We ran HSE06+D3 on trigonal Ca₅Cl₂Ga₁₂H₈O₈S₁₂ in No. 164 and found that its calculated smallest direct band-gap energy Eg,dir is 1.57 eV, its calculated band-gap energy (incl. SOC) is 1.19 eV, its mass per unit volume is 3.37 g cm⁻³ and its ΔE vs. competing phases is 54 meV/atom.

We ran HSE06 on monoclinic Ca₉O₁₈Si₄ in No. 4 and found that its calculated smallest direct band-gap energy Eg,dir is 5.21 eV, its mass per unit volume is 2.84 g cm⁻³ and its ΔE vs. competing phases is 58 meV/atom.

When tetragonal As₂BeSn in No. 115 is calculated with r²SCAN, the calculated smallest direct band-gap energy Eg,dir is 0.95 eV.

We ran HSE06 on monoclinic Cl₈Rb₂Sr₃ in No. 12 and found that its calculated smallest direct band-gap energy Eg,dir is 6.65 eV.

We ran HSE06 on tetragonal Ca₂O₅Pd₃ in No. 137 and found that its calculated smallest direct band-gap energy Eg,dir is 2.10 eV and its calculated band-gap energy (incl. SOC) is 1.92 eV.

We ran HSE06 on monoclinic CdCuLiS₂Se₂Si in No. 7 and found that its calculated smallest direct band-gap energy Eg,dir is 2.39 eV and its calculated band-gap energy (incl. SOC) is 2.37 eV.

We ran HSEsol on tetragonal Ba₂CaH₂O₄Zr in No. 127 and found that its calculated smallest direct band-gap energy Eg,dir is 4.26 eV, its mass per unit volume is 5.18 g cm⁻³ and its ΔE vs. competing phases is 46 meV/atom.

We ran HSE06 on orthorhombic AlLaS₃ in No. 33 and found that its calculated smallest direct band-gap energy Eg,dir is 3.46 eV and its calculated band-gap energy (incl. SOC) is 3.40 eV.

We ran r²SCAN on orthorhombic Ag₂RaS₄Sn in No. 40 and found that its calculated smallest direct band-gap energy Eg,dir is 1.38 eV.

When tetragonal MgTe₄Zn₃ in No. 121 is calculated with HSE06, the calculated smallest direct band-gap energy Eg,dir is 2.39 eV. In experiments on MgTe4Zn3 (alloy, F-43m), the band gap is 2.4 eV (UV-vis-NIR transmittance).

We ran HSE06 on hexagonal K₂S₂ in No. 189 and found that its calculated smallest direct band-gap energy Eg,dir is 2.95 eV.

When CsTaMo3Se6S2 in P-6m2 is calculated with HSE06, the calculated smallest direct band-gap energy Eg,dir is 1.89 eV and the calculated band-gap energy (incl. SOC) is 1.76 eV.